First-principles data

Crystal, Symmetry, System, Functional, Volume [Å³/atom], expt.
Rb₂Sr(O₂)₂, Ibam, -, r2SCAN, 18, -
TiCoB, Pnma, -, r2SCAN, 10, -
NaCuO2, Cmcm, -, r²SCAN+rVV10, 13, NaCuO2 (C2/m): volume 11.44 Å³/atom (diffraction)
NaPt₄As₂, Cmmm, -, r2SCAN, 19, -
VS2Br2, C2/m, -, r²SCAN+rVV10, 24, -
Ra₂ScPaO₆, Fm3̄m, -, PBE, 16, -
TiWN₂, P6₃/mmc, -, r2SCAN, 10, -
Sc3RhC4, C2/m, -, PBE, 12, volume 11.55 Å³/atom (diffraction)
RbPd₂HgTl, I4̄m2, -, r2SCAN, 26, -
olivine-type CaFeSiO₄, -, -, r²SCAN+U, 12, -
Sc₃Ni₂Ge₃, Cmcm, -, PBE, 17, -
RbCd3RhO5, P2/m, -, r2SCAN, 13, -
Ba₃O(CO₄), C2/c, -, r2SCAN, 16, -
LiMn₆Sn₆, P6/mmm, -, r2SCAN, 19, -
TiTaCo₄Ge₂, P4/mmm, -, r2SCAN, 13, -
AlWReO8, P3m1, -, r²SCAN+rVV10, 14, -
MnAlSb2O6, P1, -, r²SCAN+rVV10, 14, -
KLaHf2S6, Cm, -, r2SCAN, 30, -
YP5, P21/m, -, r²SCAN+rVV10, 20, -
CuNi2O3, Cmcm, -, r2SCAN, 9, -
Y₆Rh₂Sn, Immm, spin-restricted, r2SCAN, 26, -
RbTeBr₅, C2, -, r²SCAN+rVV10, 34, -
Cs₂CeCl₆, P3̄m1, -, r²SCAN+rVV10, 32, volume 32.48 Å³/atom (diffraction)
Sc3FeC4, Immm, -, r2SCAN, 11, "volume 11.16 Å³/atom (293 K, diffraction)"
Hg₃Nb₂Se₄, Imm2, -, r2SCAN, 24, -
Li₄GdAs₂, R3̄m, -, r²SCAN+rVV10, 17, -
Na₃MoO₃N, Pmn2₁, -, PBE, 16, volume 15.96 Å³/atom (diffraction)
TiTaAl, P6₃/mmc, -, r2SCAN, 17, -
ErRhIrSi₂, P4/nmm, -, PBE, 17, -
Zr₃Nb₂GaAl₃, P3̄m1, -, r2SCAN, 18, -
MgZrS₂, R3̄m, spin-restricted, r2SCAN, 18, -
LaVOS₂, Pnma, -, r2SCAN, 18, -